Calculations on carbon dioxide (Pbcn) (at 2 GPa) with rVV10 yield a mean atomic volume of 12.4 A^3/atom. As measured, CO2 (Pa-3) at ambient pressure has a volume of 14.82 Å³/atom (150 K, diffraction).
With LAK, we obtain for LiHTe (Pmc2_1) (+1.5% biaxial strain in the (100) plane) a calculated smallest direct gap of 2.394 eV.
With DFT-LDA, we obtain for KHCl2 (I4/mcm) a lowest optical phonon frequency at Γ (imaginary shown as negative) of 52.58 cm^-1.
With optB88-vdW, we obtain for ZrSn2S4Se2 (C2/m) (+3% biaxial strain in the (001) plane) a mean atomic volume of 25.4 A^3/atom.
Calculations on VNi4S4 (I-42m) with r²SCAN+rVV10 yield a formation energy from the elements of -0.63 eV/atom.
Calculations on CaCrRh2 (P4/mmm) (at 12 GPa) with DFT-LDA (remark: doubtful) yield a mean atomic volume of 14.0 A^3/atom.
Calculations on UNi4Al (F-43m) (+3% biaxial strain in the (001) plane, other dimensions held) with LDA+SOC yield a mean density of states in a window of roughly ±0.2 eV centred on EF of 1.398 states/eV per atom, a strain energy Es of 29.15 meV per atom and a ⟨σ∥⟩ (tension positive) of 11.24 GPa.
With HSE, we obtain for Ag2HgSnS2Se2 (Amm2) (remark: doubtful) a median energy of optical excitations of 4.611 eV.
With MACE-MPA-0 (machine-learned potential), we obtain for ordered TiV3Si0.5Ge1.5 (C2) an incompressibility of 150 GPa.
With RPA@r²SCAN, we obtain for alpha-NbPd3 a formation energy from the elements of -0.47 eV/atom.
Calculations on Sc6In2N (Fm-3m) with vdW-DF-cx yield a mean density of states in a window of roughly ±0.2 eV centred on EF of 0.909 states/eV per atom.
With HSE, we obtain for scandium(III) sulfide (Fddd) (at 1 GPa) a distance from Sc to its farthest first-shell neighbor of 2.596 Å and a ΔV/V0 of -1.591 %.
With GGA-PBEsol, we obtain for U2Ta (P6/mmm) an incompressibility of 171 GPa.
Calculations on Zr4Ag3Pt5Sn4 (P-43m) with r²SCAN yield a mean density of states in a window of roughly ±0.4 eV centred on EF of 0.361 states/eV per atom.
Calculations on C4H10Br2CuN10 (P-1) (at 2 GPa) with r²SCAN+D3(BJ) yield a highest spin moment of any atom of 0.585 μB.
Calculations on LaCrC2 (Amm2) with HSE (remark: doubtful: it includes the strain energy of another functional's geometry) yield a formation energy from the elements of -0.04 eV/atom.
Calculations on Fe2Pt2Ni3 (Cmmm) with r²SCAN yield a magnetization M of 1.25 μ_B/atom.
Calculations on RaHg2P2 (P-3m1) with r²SCAN+rVV10 yield a mean density of states in a window of roughly ±0.2 eV centred on EF of 0.060 states/eV per atom.
With DFT-LDA, we obtain for lithium orthotantalate (Pm) (remark: doubtful: it includes the strain energy of another functional's geometry) an E − E(Pmn21 ordering) of 163.3 meV per atom.
Calculations on Cu6GaSb (Pmm2) (+6.75% shear strain between [001] and [100]) with r²SCAN yield a mean density of states in a window of roughly ±0.2 eV centred on EF of 0.259 states/eV per atom, a strain energy Es of 9.712 meV per atom and a shearing stress of 3.571 GPa.
Calculations on Sb4Te3 (R-3m) with SevenNet-l3i5 (machine-learned potential) yield an elastic modulus C44 of 19.71 GPa, a Poisson's ratio νH in the Hill approximation of 0.302, an isotropic aggregate VP of 2.884 km s⁻¹, a polycrystalline transverse sound velocity of 1.537 km s⁻¹ and an elastic-constant Debye temperature TD of 159.1 K.
With PET-MAD-S 1.6+D3(BJ) (machine-learned potential), we obtain for Fr2KI3 (P-3m1) (P3m1 order with 33% unlike pairs) an elastic modulus C44 of 10.04 GPa, a maximum zone-centre vibrational frequency of the computational cell of 116.3 cm^-1, an E − E(P-3m1 order, 33% unlike pairs) of 0.706 meV per atom, a Poisson's ratio νH in the Hill approximation of 0.270, an isotropic aggregate VP of 1.993 km s⁻¹ and a polycrystalline transverse sound velocity of 1.119 km s⁻¹.
With GGA-PBEsol, we obtain for cubic perovskite lanthanum scandate a ρ of 5.888 g cm⁻³, an average nearest-neighbor distance of 2.181 Å, a lattice constant a of 4.029 Å and a mean distance between the scandium site and the 6 closest atoms of 2.014 Å. In experiments on LaScO3 (perovskite, Pnma), the density is 5.786 g/cm³ (from unit-cell volume).
With r²SCAN, we obtain for Mn6FeAlO2 (Fm-3m) a magnetization M of 2.27 μ_B/atom.
With DFT-LDA, we obtain for decane (P-1) a conduction-band effective mass of 2.89 m_0.
Calculations on SnSSe (I212121) with GGA-PBEsol yield a harmonic average of the effective mass of holes over crystal directions of 0.438 m_0.
Calculations on mercuric oxide (P3_221) (-0.75% biaxial strain in the (10-10) plane) with DSH yield a calculated smallest direct gap of 3.349 eV.
Calculations on ScRhPtSn (I-4m2) with LAK yield a mean density of states in a window of roughly ±0.2 eV centred on EF of 0.299 states/eV per atom and an average band velocity magnitude at EF of 3.628 10⁵ m/s.
With GGA-PBEsol, we obtain for ZnIn2GeO6 (R3) a mean atomic volume of 11.2 A^3/atom.
With HSE12s, we obtain for PuNi3 (Pm-3m) (remark: doubtful) a mean density of states in a window of roughly ±0.2 eV centred on EF of 1.313 states/eV per atom, a degree of spin polarisation around EF of 89.08 % and a highest spin moment of any atom of 4.638 μB.
With r²SCAN, we obtain for SrBi3Fe3TiO12 (R3) a magnetization M of 0.75 μ_B/atom.
Calculations on Cs2YScSe4 (P-3m1) (on the lattice of Cs2YScS4) with DFT-LDA yield a conduction-band effective mass of 0.46 m_0.